Q: What does DFT (LDA) give for NbW3Se8 (Pmm2) (remark: doubtful)?
A: The density of states N(E) averaged over approximately E_F ± 0.4 eV is 0.267 states/eV per atom.

Task: estimate the PBE+D3(BJ) result for a sheet of W3MoTe7Se (Pm, #6) (2 monolayers) (remark: doubtful).
Answer: vacuum work function 4.32 eV

Task: estimate the DFT-PBEsol result for the (111) face of fcc Zr (t_film = 7.7 Å).
Answer: density of states N(E) averaged over approximately E_F ± 0.2 eV 1.695 states/eV per atom

Q: What does DFT-HSE06 give for the (110) surface of zinc-blende AlAs (F-43m) (8.1 Å film)?
A: The calculated band gap is 1.87 eV.
As measured, bulk AlAs (F-43m) has a band gap of 2.13 eV (indirect).

Task: estimate the PBE+D3(BJ) result for GaAl2B3N6 (Cm).
Answer: a-axis length 10.99 angstrom, b lattice parameter 2.707 angstrom and lattice constant c 8.512 angstrom

Task: estimate the DFT-PBEsol result for Cd2As3P (C2, #5).
Answer: polycrystalline shear wave velocity 1.992 km/s and Debye temperature derived from elastic moduli 230.1 K

Task: estimate the optB86b-vdW result for the (010) surface of BaNCSCl (P21/m) (6.9 Å film).
Answer: E_vac − E_CBM 1.87 eV

Task: estimate the DFT-PBEsol result for the (110) face of beta-HgS (t_film = 12.5 Å).
Answer: calculated lowest direct bandgap 0.414 eV
As measured, HgS (F-43m) has an optical gap of 0.54 eV (film, absorption edge from transmission and reflection).

Task: estimate the DFT-PBEsol result for a neutral Va(Ti) center in BaTiO3 (Amm2, #38) (30-atom host supercell).
Answer: cell spin magnetic moment 4.001 μ_B and max. atomic spin moment m_s 0.382 μ_B

Task: estimate the DFT-r2SCAN result for the (100) face of In3As2Sb (I-4m2, #119) (t_film = 6.6 Å).
Answer: calculated band gap 0.50 eV

Task: estimate the DFT-r2SCAN result for a neutral Ge(Si) center in IrCoGeSi (P2_1, #4) (32-atom cell, chemical potentials of the pure elements) (remark: doubtful: it includes the strain energy of another functional's geometry).
Answer: ΔE_f 0.81 eV

Q: What does DFT-HSE06 give for the (10-10) surface of wurtzite BP (P63mc) (8.3 Å film)?
A: The calculated lowest direct bandgap is 2.585 eV.
When BP (F-43m) is measured, the smallest direct gap is 4.25 eV (film, photo- and electroreflectance).